Q: What does PBEsol+D3 give for SrSnO3 (Imma) (at 2.5 GPa) (remark: doubtful: it includes the strain energy of another functional's geometry)?
A: The relative enthalpy ΔH vs. the Pm-3m polymorph is -42.83 meV per atom.

Q: What does PBE give for Al4CoRhMo2 (R-3m) (at 12 GPa)?
A: The electronic density of states near the Fermi level (within about 0.2 eV) is 1.175 states/eV per atom and the maximum spin magnetic moment on a single atom is 0.884 μ_B.

Q: What does LDA give for TiMg2GeO6 (R3)?
A: The harmonic mean of the directional hole effective masses is 1.532 m0.

Task: estimate the PBEsol result for MoTi2N3 (I4/mmm).
Answer: E_form -1.41 eV atom⁻¹

Task: estimate the HSEsol result for Fe5MnSe6 (P-3m1) (+2.4% biaxial strain in the (0001) plane).
Answer: maximum spin magnetic moment on a single atom 4.086 μ_B

Q: What does PET-MAD-S 1.6 (machine-learned potential) give for LaGa2 (P6/mmm)?
A: The cell volume per atom is 23.7 Å^3/atom.
As measured, it has a volume of 23.72 Å³/atom (293 K, diffraction).

Q: What does PBEsol give for VS2 (Pnnm)?
A: The electronic density of states near the Fermi level (within about 0.2 eV) is 0.534 states/eV per atom, the spin polarization near the Fermi level is 41.09 %, the maximum spin magnetic moment on a single atom is 0.822 μ_B and the energy relative to the P42/mnm phase is -44.77 meV per atom.

Q: What does PBEsol give for Sc5BN6 (P3m1)?
A: The cell volume per atom is 12.9 Å^3/atom.

Task: estimate the r2SCAN result for TaNSe (P2_1/c) (+0.8% uniaxial strain along [010]).
Answer: a-axis length 5.489 Å, lattice parameter b 5.778 Å, cell length c 5.605 Å, ρ_calc 10.35 g/cm3, ⟨d_NN⟩ 2.252 Å and shortest Se–X distance (X in the first shell) 2.627 Å

Q: What does PBEsol give for NbTaO5 (Pmm2) (+1% biaxial strain in the (001) plane)?
A: The harmonic mean of the directional hole effective masses is 1.901 m0.

Q: What does PET-OMat-S (machine-learned potential) give for α-CdSO4 (Pmn2_1) (+3% biaxial strain in the (100) plane)?
A: The cell volume per atom is 13.5 Å^3/atom.
In experiments on unstrained CdSO4 (Pmn21), the volume is 12.12 Å³/atom (diffraction).

Task: estimate the LAK result for ordered Si0.5Ge2.5N4 (I-4) (+1.5% biaxial strain in the (001) plane, other dimensions held) (remark: doubtful).
Answer: harmonic mean of the directional hole effective masses 1.555 m0

Q: What does MACE-MPA-0 (machine-learned potential) give for HgZrCO (P3m1) (remark: without LO-TO splitting)?
A: The ω_max(Γ) is 548 cm^-1.

Q: What does GW (G0W0@PBE) give for O2-CoLiO2?
A: The calculated E_g is 2.07 eV.

Task: estimate the PBE result for HT-clinoenstatite MgSiO3 (remark: doubtful).
Answer: harmonic mean of the directional hole effective masses 2.801 m0

Task: estimate the vdW-DF result for Ge2As2O5 (P-3m1) (on the lattice of Ge2V2O5).
Answer: electronic density of states near the Fermi level (within about 0.2 eV) 0.859 states/eV per atom

Task: estimate the LDA result for TaAlO4 (Pc).
Answer: E_form -3.28 eV atom⁻¹

Q: What does PBEsol give for Ni3Cu3Sn2 (R-3m) (remark: doubtful: it includes the strain energy of another functional's geometry)?
A: The E_form is -0.08 eV atom⁻¹.

Q: What does LDA give for Cu2GePAs (P4mm) (on the lattice of Cu2PbPAs) (remark: doubtful)?
A: The electronic density of states near the Fermi level (within about 0.2 eV) is 0.472 states/eV per atom.

Q: What does PET-OMat-S (machine-learned potential) give for ordered In0.5Sc0.5N (P3m1) (remark: without LO-TO splitting)?
A: The ω_max(Γ) is 557 cm^-1.

Task: estimate the PBE result for TaNb2TiO8 (Pm) (+1.2% biaxial strain in the (010) plane) (remark: doubtful).
Answer: electronic density of states near the Fermi level (within about 0.4 eV) 0.474 states/eV per atom, spin polarization near the Fermi level 6.52 %, maximum spin magnetic moment on a single atom 0.136 μ_B and strain-induced change in total energy 2.939 meV per atom

Q: What does GW (G0W0@PBE) give for cubic ZrCaO3?
A: The calculated E_g is 4.95 eV.

Task: estimate the optB88-vdW result for Co2TiAg (Pmm2) (on the lattice of Co2NiAg).
Answer: magnetization M 0.20 μB/atom

Q: What does PBEsol give for GeSi5 (Imm2) (at 6 GPa)?
A: The cell volume per atom is 19.3 Å^3/atom.